Computed values

PBEsol predicts that ordered PdGe0.5Si0.5 (Pmc2_1) has a mean atomic volume of 15 A^3/atom.
PET-OMat-S (machine-learned potential) gives Ti2Nb3N5 (I4/mmm) a mean atomic volume of 11 A^3/atom.
PET-MAD-S 1.6 (machine-learned potential) predicts that ordered Mg0.5Zn0.5O (R3m) ((0001)-plane biaxial strain: -1.6%) has a mean atomic volume of 12 A^3/atom.
GFN1-xTB (tight binding) gives tungsten triselenide (WSe3) (P-42_1m) ((001)-plane biaxial strain: +0.8%) (remark: doubtful: it relaxed to a cell whose proportions differ from the given one's by over 8%) a mean atomic volume of 33 A^3/atom.
MACE-MPA-0 (machine-learned potential) predicts that VTaO5 (P2_1/m) has a mean atomic volume of 13 A^3/atom. Measurements on VTaO5 (Pnma) find a volume of 16.19 Å³/atom (diffraction).
r2SCAN gives ordered YSc0.5Al0.5N2 (P2/m) a mean atomic volume of 12 A^3/atom.
PET-OMat-S (machine-learned potential) gives Al6PAs2Sb3 (P3m1) ((0001)-plane biaxial strain: +0.75%) a mean atomic volume of 27 A^3/atom.
PBE+D3(BJ) predicts that SnMgO2 (P4mm) has a mean atomic volume of 17 A^3/atom.
PET-OMat-S (machine-learned potential) gives ZrTa2C3 (P-3m1) a mean atomic volume of 12 A^3/atom.
PET-OMat-S (machine-learned potential) predicts that Pd3Co5Fe8 (Cmm2) ((001)-plane biaxial strain: -1.5%) has a mean atomic volume of 12 A^3/atom.
SevenNet-l3i5 (machine-learned potential) predicts that NbRuBa2O6 (P4/mmm) ((110)-plane biaxial strain: -1.5%) has a mean atomic volume of 14 A^3/atom.
PET-OMat-S (machine-learned potential) predicts that AuAg3 (R-3m) has a mean atomic volume of 18 A^3/atom.
PBE gives iron(II) selenide (FeSe) (Fm-3m) (remark: not the ground state) a mean atomic volume of 17 A^3/atom. In experiments on FeSe (P4/nmm), the volume is 19.68 Å³/atom (293 K, diffraction).
rev-vdW-DF2 predicts that ordered In0.5Sc0.5N (P3m1) (+1% [1-100] uniaxial strain) has a mean atomic volume of 15 A^3/atom.
PET-MAD-S 1.6 (machine-learned potential) gives ordered AgAl0.5In0.5Te2 (I-4) a mean atomic volume of 32 A^3/atom.
PBE+D4 predicts that anti-Ruddlesden-Popper Ca4Sb2O (I4/mmm) ((001)-plane biaxial strain: -1%) has a mean atomic volume of 25 A^3/atom. As measured, unstrained Ca4Sb2O (I4/mmm) has a volume of 25.53 Å³/atom (diffraction).